First-principles data

Li₄TaBiV₂O₁₂ [R3] (+2.4% (0001) biaxial strain, out-of-plane dimension fixed) was studied in optB86b-vdW+U (remark: doubtful: it includes the strain energy of another functional's geometry), where its ΔE vs. the undeformed cell equals 5.758 meV atom⁻¹. AuAgZn6 [R-3m] was studied in DFT (PBE), where its volume per atom equals 15.6 Å3/atom. ordered Sn₀.₅Si₀.₅O₂ [Pmmm] was studied in HSE06@PBE, where its calculated minimum direct energy gap equals 3.730 eV. Co₃Ir [Pmm2] (+3% (001) biaxial strain, out-of-plane dimension fixed) was studied in DFT (PBE), where its calculated energy gap equals 0.00 eV. Within DFT (r2SCAN), MgMn6Sn6 [P6/mmm] (no spin) is found to have an energy relative to the FM-initialized state of 1125 meV per Mn atom. Within rev-vdW-DF2, orthorhombic GeS (+1% [010] uniaxial strain) is found to have a volume per atom of 20.8 Å3/atom. Experimentally, unstrained GeS (Pnma) has a volume of 20.48 Å³/atom (diffraction). Within DFT (PBE), TiSiO₄ [F-43m] is found to have a volume per atom of 20.9 Å3/atom. Within DFT (LDA), TaSiC₂ [Pmm2] is found to have a DOS within ~0.2 eV of EF of 0.370 states/eV per atom.